{"compound": "L12 TmPt₃", "method": "vdW-DF-cx", "atomic volume [Å^3/atom]": 16, "experimental value": "volume = 16.48 Å³/atom (diffraction)"}
{"compound": "Cs₃Bi₂Br₉ perovskite", "method": "DFT (r2SCAN)", "atomic volume [Å^3/atom]": 40, "experimental value": "volume = 38.79 Å³/atom (diffraction)"}
{"compound": "strontianite (SrCO3)", "space_group": "Pnma", "method": "DFT (PBE)", "atomic volume [Å^3/atom]": 13, "experimental value": "volume = 12.76 Å³/atom (diffraction)"}
{"compound": "rock-salt ZrN", "space_group": "Fm-3m", "method": "DFT-LDA", "atomic volume [Å^3/atom]": 12, "experimental value": "volume = 11.99 Å³/atom (diffraction)"}
{"compound": "monoclinic GeP", "method": "DFT (r2SCAN)", "atomic volume [Å^3/atom]": 23, "experimental value": "volume = 20.75 Å³/atom (90 K, diffraction)"}
{"compound": "CsErZnSe₃", "space_group": "No. 63", "method": "revTPSS", "atomic volume [Å^3/atom]": 30, "experimental value": "volume = 29.45 Å³/atom (153 K, diffraction)"}
{"compound": "Sr₂(VO)₃(SeO₃)₅", "space_group": "No. 62", "method": "hybrid DFT (HSE06)", "atomic volume [Å^3/atom]": 15, "experimental value": "volume = 14.57 Å³/atom (293 K, diffraction)"}
{"compound": "BaGa₂Ge₂O₈", "space_group": "No. 14", "method": "DFT (PBEsol)", "atomic volume [Å^3/atom]": 16, "experimental value": "volume = 15.61 Å³/atom (diffraction)"}